DFT results

rev-vdW-DF2 gives cubic BrNaO3 (P213, #198) a longitudinal velocity of sound of 4.12 km/s, a transverse sound speed c_T of 2.38 km/s and a Debye temperature (Θ_D) of 318 K. When it is measured, the longitudinal speed of sound is 4 km/s (298 K), the transverse speed of sound is 2.235 km/s (cubic, single crystal, 298 K, Hill average of single-crystal constants, adiabatic, ultrasonic pulse) and the Debye temperature is 247 K. r2SCAN meta-GGA predicts that Au (Fm-3m) has a longitudinal velocity of sound of 3.09 km/s. When Au (Fm-3m) is measured, the longitudinal speed of sound is 3.24 km/s (polycrystal, 295 K). AM05 predicts that Nd3Ga3Ge2O10S3 (P-62c) has an a of 10.045 Å and a unit-cell parameter c of 7.327 Å. Experimentally, it has a = 10.016, c = 7.337 Å (hexagonal, single crystal). r2SCAN0 predicts that monoclinic EuKS4Si (P21, #4) has a cell volume per atom of 25.4 Å³/atom. In the lab, it shows a volume of 24.64 Å³/atom (170 K, diffraction). revPBE gives monoclinic InRbS2 (C2/c, #15) an E_form of -0.93 eV/atom. r2SCAN+D3 predicts that orthorhombic Cl4Cs2Cu (Pnma, #62) has a G_iso of 5.70 GPa, a tensile modulus (isotropic) of 15.2 GPa, an isotropic Poisson's ratio of 0.337, a C11 of 27.4 GPa, a C12 of 7.2 GPa and a C13 of 12.0 GPa. HSEsol predicts that Td-Te2W has a net magnetization of 0.00 μ_B/atom. DFT-LDA gives fluorite CaF2 an ε_inf of 2.37. Experiment gives it an electronic permittivity of 2.045 (fluorite). HSE06 hybrid DFT gives stannite-type CoCu2S4Sn a theoretical energy gap of 1.70 eV. r2SCAN+rVV10 gives monoclinic FePS3 (C2/m, #12) (remark: without LO-TO splitting) a highest optical phonon frequency at Γ of 571 cm^-1. In experiments on FePS3 (C2/m), the highest zone-centre phonon is 579 cm⁻¹ (single crystal, 295 K, Raman). RPA predicts that tetragonal HoO4V (I41/amd, #141) (geometry: r2SCAN) has a B_0 of 144 GPa. As measured, it has a bulk modulus of 143 GPa (powder, high-pressure X-ray diffraction in argon). vdW-DF2 gives tetragonal Nb5Si3 (I4/mcm, #140) an E_form of -0.43 eV/atom. When it is measured, the formation enthalpy is -486 kJ/mol, or -0.629 eV/atom (298 K). revTPSS gives tetragonal GeO4Zr (I41/a, #88) a G_iso of 87.9 GPa, a tensile modulus (isotropic) of 233 GPa, an isotropic Poisson's ratio of 0.325, a C11 of 401 GPa, a C12 of 175 GPa and a C13 of 135 GPa. vdW-DF2 predicts that monoclinic Al4W (Cm, #8) has a cell volume per atom of 16.9 Å³/atom. HSEsol predicts that kyawthuite (BiO4Sb) has a static dielectric constant of 19.2. When it is measured, the static permittivity is 19.3 (powder, microwave dielectric measurement). rev-vdW-DF2 gives kagome Fe3Sn2 a net magnetization of 1.22 μ_B/atom. Experimentally, it has a net moment of 1.26 μB/atom (roughly, at 5 K, by magnetometry, on a single crystal).